| crystal | symmetry | case | method | remark | result | observed |
|---|---|---|---|---|---|---|
| HT-LiCoO₂ | - | - | GGA-PBE | - | volume 8 Å³ per atom | volume 8.06 Å³/atom (diffraction) |
| Si₂VMo₂N₅ | R3m, rhombohedral | -0.75% uniaxial strain parallel to [0001] | GGA-PBEsol | - | volume 9 Å³ per atom | - |
| CoPtCu2 | Cmmm | - | RPBE | - | net moment 0.5 μB per atom | - |
| CuPt-ordered Ga₂PAs | - | biaxial ε∥ = -1.5%, (112̄0) plane | GGA-PBEsol | - | lattice constant a 3.887 Å; lattice constant c 18.93 Å; density 4.875 g/cm³; mean distance to the nearest neighbour 2.356 Å; shortest distance from As to its first shell of neighbours 2.397 Å; longest distance from As to its first shell of neighbours 2.421 Å | - |
| SnSi₃ | R3m, rhombohedral | fixed GeSi₃ cell | SevenNet-0 (machine-learned potential) | - | shear modulus (Hill average) 31.94 GPa; Young's modulus (Hill average) 87.62 GPa; elastic constant C11 163.0 GPa; elastic constant C12 93.25 GPa; elastic constant C13 89.00 GPa; elastic constant C33 155.2 GPa | - |
| Y₂ScInN₄ | Cccm, orthorhombic | - | GGA-PBE | - | volume 14 Å³ per atom | - |
| Ge₃Si₂C | P3m1, trigonal | biaxial ε∥ = +2%, (112̄0) plane | GFN1-xTB (tight binding) | - | density of states within about 0.2 eV of the Fermi level 0.147 states/eV per atom; energy relative to the unstrained cell 3.700 meV/atom; mean in-plane stress, positive in tension 1.455 GPa | - |
| FeB-type TiSi | Pnma | +1% uniaxial strain along [001] | r²SCAN | - | calculated band gap 0.0 eV | unstrained TiSi (Pnma): band gap 0 eV (metallic, no gap) |
| Cu2Br3 | R-3c | - | PBE+D4 | - | density of states within about 0.2 eV of the Fermi level 0.875 states/eV per atom; spin polarisation near the Fermi level -29.46 %; largest spin moment on one atom 0.223 μB | - |
| Nb₂WMoS₈ | Pmm2, orthorhombic | biaxial ε∥ = +2%, (010) plane | optB88-vdW | - | calculated band gap 0.0 eV | - |
| Li₂O | Fm3̄m, cubic | biaxial ε∥ = -1%, (111) plane | rigid-ion Morse (force field) | - | energy relative to the unstrained cell 1.244 meV/atom; mean in-plane stress, positive in tension -2.457 GPa | - |
| tetragonal FeTe | P4/nmm | - | PET-OMat-S (machine-learned potential) | doubtful: it includes the strain energy of another functional's geometry | energy of formation -0.1 eV per atom | - |
| Ga₂PSb | P3m1, trigonal | - | AM05 | - | volume 25 Å³ per atom | - |
| cubic LaScO₃ | - | - | WC | doubtful: it includes the strain energy of another functional's geometry | energy relative to the P2/m structure -10.29 meV/atom | - |
| ScMn₆Ge₆ | P6/mmm, hexagonal | - | GGA-PBE | - | calculated band gap 0.0 eV | - |
| GdNi2 | Fd-3m | - | WC | - | density of states within about 0.2 eV of the Fermi level 0.487 states/eV per atom; largest spin moment on one atom 6.958 μB | - |
| CuPt-ordered Ga₂AsSb | - | - | LAK | doubtful | density of states within about 0.2 eV of the Fermi level 0.008 states/eV per atom | - |
| Zr₃Bi | P6₃/mmc, hexagonal | - | GGA-PBEsol | - | density of states within about 0.2 eV of the Fermi level 1.202 states/eV per atom | - |
| GeSi₂N₄ | Pm, monoclinic | - | GFN1-xTB (tight binding) | - | volume 12 Å³ per atom | - |
| Hf2Ti2CN3 | R3m | - | LAK | doubtful: it includes the strain energy of another functional's geometry | energy of formation -1.6 eV per atom | - |
| Sr₃As₄ | Fdd2, orthorhombic | - | WC | - | mean electron mass 0.33 electron masses | - |
| Ga₂S₃ | Imm2, orthorhombic | P = 4 GPa | WC | - | volume 20 Å³ per atom | Ga2S3 (Cc) at ambient pressure: volume 21.34 Å³/atom (294 K, diffraction) |
| LaAgSb₂ | P4/nmm, tetragonal | biaxial ε∥ = +2.4%, (100) plane | PET-OMAD-S (machine-learned potential) | - | energy relative to the unstrained cell 8.433 meV/atom; mean in-plane stress, positive in tension 2.317 GPa | - |
| calcite-type InBO3 | R-3c | - | LDA | - | elastic constant C33 187.5 GPa; elastic constant C44 72.89 GPa; Poisson's ratio (Hill average) 0.317; longitudinal speed of sound in a polycrystal 7.021 km/s; transverse speed of sound in a polycrystal 3.638 km/s; elastic Debye temperature 558.0 K | - |
| MnFeNi6 | P4/mmm | +0.8% biaxial strain in the (001) plane | LDA | - | calculated band gap 0.0 eV | - |
| Zn₂SSe | Cm, monoclinic | - | HSEsol | - | calculated smallest direct gap 2.553 eV | - |
| InTe | Pm-3m | - | PBE+D3(BJ) | - | volume 27 Å³ per atom | InTe (Fm-3m): volume 29.22 Å³/atom (diffraction) |
| IrAl₂ | P4/mmm, tetragonal | biaxial ε∥ = +3%, (001) plane | GGA-PBEsol | - | density of states within about 0.2 eV of the Fermi level 0.332 states/eV per atom; mean Fermi velocity 8.118 10⁵ m/s | - |
| HfSiC2 | R3m | +2% biaxial strain in the (0001) plane, other dimensions held | GLLB-SC | - | calculated band gap 2.5 eV | - |
| Ti2TaNbAl12 | Pmmm | -1% uniaxial strain along [100] | GGA-PBEsol | - | density of states within about 0.4 eV of the Fermi level 0.302 states/eV per atom; energy relative to the unstrained cell 0.955 meV/atom; uniaxial stress, positive in tension -1.843 GPa | - |
| NiO | R3̄m, rhombohedral | - | GGA-PBEsol | - | elastic constant C44 102.0 GPa; largest spin moment on one atom 1.289 μB; Poisson's ratio (Hill average) 0.347; longitudinal speed of sound in a polycrystal 6.765 km/s; transverse speed of sound in a polycrystal 3.277 km/s; elastic Debye temperature 532.2 K | ordered moment 1.8 μB (NaCl type, rhombohedrally distorted, for Ni), Poisson's ratio 0.28 (single crystal, 298 K, Voigt-Reuss-Hill average of measured pseudocubic elastic constants), longitudinal speed of sound 6.58 km/s (trigonal, single crystal, 296 K, Hill average from single-crystal constants, ultrasonic pulse), transverse speed of sound 3.651 km/s (trigonal, single crystal, 296 K, Hill average from single-crystal constants, ultrasonic pulse), Debye temperature 579.2 K (trigonal, single crystal, 296 K, from elastic constants, ultrasonic pulse) |
| AuZn₄Al₅ | Cm, monoclinic | - | GGA-PBEsol | - | density of states within about 0.2 eV of the Fermi level 0.334 states/eV per atom | - |